Compound & Space group & measured & Method & Volume [Å³ per atom] \\
\hline
GdHSe & P-6m2 & - & DFT (PBE) & 17.3 \\
TcPdBr6 & C2/m & - & r2SCAN+rVV10 & 28.4 \\
Cr3Au2Be2O12 & C2 & - & DFT (PBE) & 17.4 \\
RhLa & Fm-3m & - & DFT (r2SCAN) & 24.7 \\
BiCaCs & P4/nmm & - & HSEsol & 44.0 \\
PbPt4Gd & F-43m & - & DFT (r2SCAN) & 18.8 \\
Ni2FeAl & Fm-3m & - & DFT (r2SCAN) & 11.6 \\
Bi2InK & Imm2 & - & DFT (PBE) & 38.6 \\
K4MnN3 & P-31m & - & DFT (r2SCAN) & 25.3 \\
Gd5Rb17O16 & P2_1/m & - & DFT (r2SCAN) & 24.6 \\
TiBO3 & C2/c & TiBO3 (R-3c): volume 9.42 Å³/atom (diffraction) & r2SCAN+U+rVV10 & 9.4 \\
PtY3 & Pnma & - & DFT (r2SCAN) & 28.0 \\
NiLaB4 & Cmmm & - & DFT (r2SCAN) & 10.9 \\
Mn2TiK4As4 & P-42c & - & r2SCAN+rVV10 & 26.3 \\
cubic double perovskite MoMnSr2O6 & - & MoMnSr2O6 (P21/c): volume 12.81 Å³/atom (diffraction) & hybrid DFT (HSE06) & 12.8 \\
NaMnF3 & Cmcm & NaMnF3 (Pnma): volume 12.76 Å³/atom (diffraction) & r2SCAN+U & 12.3 \\
Fe2CoSiN4 & I-42m & - & DFT (r2SCAN) & 10.5 \\
NbTlO3 & C2/m & - & DFT (r2SCAN) & 16.7 \\
NbNaKOF5 & Pna2_1 & volume 15.75 Å³/atom (153 K, diffraction) & DFT (r2SCAN) & 15.8 \\
Sr2ZnF6 & I4/mmm & - & DFT (r2SCAN) & 13.6 \\
PaIrSn & F-43m & - & DFT (r2SCAN) & 23.9 \\
NiTiH3 & Cmcm & - & DFT (r2SCAN) & 6.8 \\
Fe3Mn3SiP2 & P-62m & - & DFT (PBE) & 11.8 \\
Cs2TeS2 & Cmc21 & - & DFT (PBE) & 38.4 \\
Pd3Co & I4/mmm & - & DFT (r2SCAN) & 14.3 \\
NiLa2CaO6 & Cmc2_1 & - & r2SCAN+U & 15.3 \\
GaPd2Pa & Pnma & - & DFT (r2SCAN) & 18.5 \\
Al9Mg3Y2Ca4 & R-3m & - & DFT (r2SCAN) & 22.1 \\
Au2LaGeSi & I4mm & - & DFT (r2SCAN) & 20.3 \\
OsCoSr2O6 & P-1 & - & DFT (r2SCAN) & 12.4 \\
NbTaS & P4mm & - & r2SCAN+rVV10 & 17.0 \\
MgZn3Se4 & Pmn21 & - & DFT (r2SCAN) & 23.6 \\